With PET-OMAD-S (machine-learned potential), we obtain for ordered Cd₀.₂₅Hg₀.₇₅Te (space group Pmn2₁, no. 31) an enthalpy of formation of -0.19 eV/atom.
With optB88-vdW, we obtain for BaAg₂GeS₃Se (space group P2₁, no. 4) (remark: doubtful: it includes the strain energy of another functional's geometry) an enthalpy of formation of -0.91 eV/atom.
Calculations on PbVS₃ (space group Cmc2₁, no. 36) (ferromagnetic) with DFT-LDA (remark: doubtful: it includes the strain energy of another functional's geometry) yield an enthalpy of formation of -0.70 eV/atom.
Calculations on Co₇SnAl₄ (space group P3̄m1, no. 164) with r²SCAN (remark: doubtful) yield an enthalpy of formation of -0.22 eV/atom.
With r²SCAN, we obtain for Hf2Nb2WC5 (space group R3m) an enthalpy of formation of -0.72 eV/atom.
With BEEF-vdW, we obtain for SnZnTe₂ (space group P3m1, no. 156) an enthalpy of formation of -0.28 eV/atom.
With r²SCAN-L, we obtain for FePtAl2 (space group P4/mmm) an enthalpy of formation of -0.67 eV/atom.
Calculations on AgInS (space group Ima2, no. 46) with r²SCAN+D3(BJ) yield an enthalpy of formation of -0.19 eV/atom.
Calculations on AgCu₂PbSe₄ (space group I4̄2m, no. 121) with DFT-LDA (remark: doubtful: it includes the strain energy of another functional's geometry) yield an enthalpy of formation of -0.01 eV/atom.
With r²SCAN+D3(BJ), we obtain for NbSe₂ (niobium diselenide) (space group Pa3̄, no. 205) an enthalpy of formation of -0.54 eV/atom.
With GGA-PBEsol, we obtain for CuAlSnSe₄ (space group I4̄, no. 82) an enthalpy of formation of -0.48 eV/atom.
With DFT-LDA, we obtain for Cr₂NbVO₈ (space group Pmmm, no. 47) an enthalpy of formation of -2.64 eV/atom.
Experiment gives GaAs (F-43m) a formation enthalpy of -87.8 kJ/mol (at 298 K, by tin solution calorimetry). With GGA-PBEsol, we obtain for GaAs (gallium arsenide) (space group P2/m, no. 10) an enthalpy of formation of 0.13 eV/atom.
With RPA@r²SCAN, we obtain for V3Cr2 (space group I4/mmm) an enthalpy of formation of -0.05 eV/atom.
Calculations on Hf2CoIn (space group P4/mmm) (spins ferromagnetic) with RPA@PBEsol (remark: doubtful: it includes the strain energy of another functional's geometry) yield an enthalpy of formation of -0.23 eV/atom.
Calculations on Ti3SiO (space group Cmcm) with r²SCAN yield an enthalpy of formation of -1.61 eV/atom.